Calculated properties

crystal & space group & case & functional & remark & result & measured \\
\hline
delafossite AlCuO2 & #166 & +2% [1-100] uniaxial strain & HSE06 & - & mean transverse strain -0.345 % & - \\
trigonal NbHf2Te6 & #163 & - & HSE06+D3(BJ) & - & calculated band gap 0.0 eV & - \\
K2MgCoH6 & P-3m1 & at 2.5 GPa & PBEsol+DMFT & - & largest lasting moment of a d shell in the paramagnet 0.288 μB; largest instantaneous moment of a d shell 1.231 μB; mass enhancement of the quasiparticles 1.321 & - \\
monoclinic HfH2S2 & #12 & lattice parameters set to HfH2Se2 values & r²SCAN+D3(BJ) & - & mean distance to the nearest neighbour 1.837 Å; mean distance from the S site to its 3 nearest neighbours 2.566 Å & - \\
rhombohedral CdAu6 & #148 & lattice parameters set to Au6Ga values & HISS & - & density of states within about 0.2 eV of the Fermi level 0.219 states/eV per atom & - \\
Cs2CdZnF6 & I4/mmm & - & r²SCAN & - & volume 16 Å³ per atom & - \\
C2H18CdN2O12S2 & P-1 & at 0.5 GPa & rVV10 & - & mean electron mass 0.81 electron masses & - \\
NaAg3ZrSe2S2 & Cmm2 & - & r²SCAN+SOC & - & energy of formation -0.9 eV per atom & - \\
Cs2Li2RhO4 & Immm & - & PBEsol & - & volume 16 Å³ per atom & - \\
monoclinic Cu3YLa2O6 & #12 & +3% (001) biaxial strain, out-of-plane dimension fixed & SevenNet-l3i5 (machine-learned potential) & - & energy relative to the unstrained cell 20.96 meV/atom; mean in-plane stress, positive in tension 6.085 GPa & - \\
CoInPd4 & Pm & - & PBEsol & - & density of states within about 0.2 eV of the Fermi level 0.994 states/eV per atom; spin polarisation near the Fermi level -54.10 %; largest spin moment on one atom 1.932 μB & - \\
rhombohedral AgRuF6 & #148 & +1.2% [0001] uniaxial strain & PBEsol & doubtful & mean electron mass 1.45 electron masses & - \\
weberite-type CrNiNa2F7 & - & -1.5% (001) biaxial strain & PBEsol & - & volume 12 Å³ per atom & unstrained CrNiNa2F7 (Imma): volume 12.37 Å³/atom (diffraction) \\
Fe3Pt2Ni3 & R3m & - & EAM (force field) & - & bulk modulus 157 GPa & - \\
Ni4Cu3Zn & I4/mmm & -2.4% biaxial strain in the (100) plane & MGGAC & doubtful: the average over energy may be far from the value at the Fermi level itself, and can even change the other way & density of states within about 0.2 eV of the Fermi level 0.990 states/eV per atom & - \\
rhombohedral Se & R-3 & at 4.5 GPa & HSE06+D3 & - & volume 23 Å³ per atom & Se (R-3) at ambient pressure: volume 27.51 Å³/atom (diffraction) \\
CuTaF6 & P42/mcm & - & r²SCAN & - & mean electron mass 2.76 electron masses & - \\
tetragonal Gd3S2F4 & #139 & +3% [001] uniaxial strain & PBEsol & - & lattice constant a 3.840 Å; lattice constant c 19.92 Å; density 6.918 g/cm³; mean distance to the nearest neighbour 2.521 Å; shortest distance from Gd to its first shell of neighbours 2.339 Å; longest distance from Gd to its first shell of neighbours 2.826 Å & - \\
double perovskite RuLa2LiO6 & - & -1.2% (001) biaxial strain & r²SCAN & - & onset of strong absorption (10 per μm) 2.337 eV; reflectance at 589 nm 24.79 %; refractive index at 589 nm 2.981; extinction coefficient at 589 nm 0.090; refractive index at 193 nm 2.379; extinction coefficient at 193 nm 1.286 & - \\
orthorhombic F & #61 & - & rVV10 & - & calculated band gap 2.6 eV & - \\
tetragonal Al2Ga2InP5 & #119 & -3% (001) biaxial strain & PBEsol & - & static permittivity 12 & - \\
hexagonal CuFeSi & #194 & - & mBEEF & not the ground state; doubtful: it includes the strain energy of another functional's geometry & energy of formation 0.0 eV per atom & - \\
tetragonal SnAg4Sc5 & #123 & - & MACE-MPA-0 (machine-learned potential) & - & shear modulus (Hill average) 24.29 GPa; Young's modulus (Hill average) 64.69 GPa; elastic constant C11 81.22 GPa; elastic constant C12 57.67 GPa; elastic constant C13 54.59 GPa; elastic constant C33 79.97 GPa & - \\
VCrPt6 & P-6m2 & - & HSE06 & - & calculated band gap 0.0 eV & - \\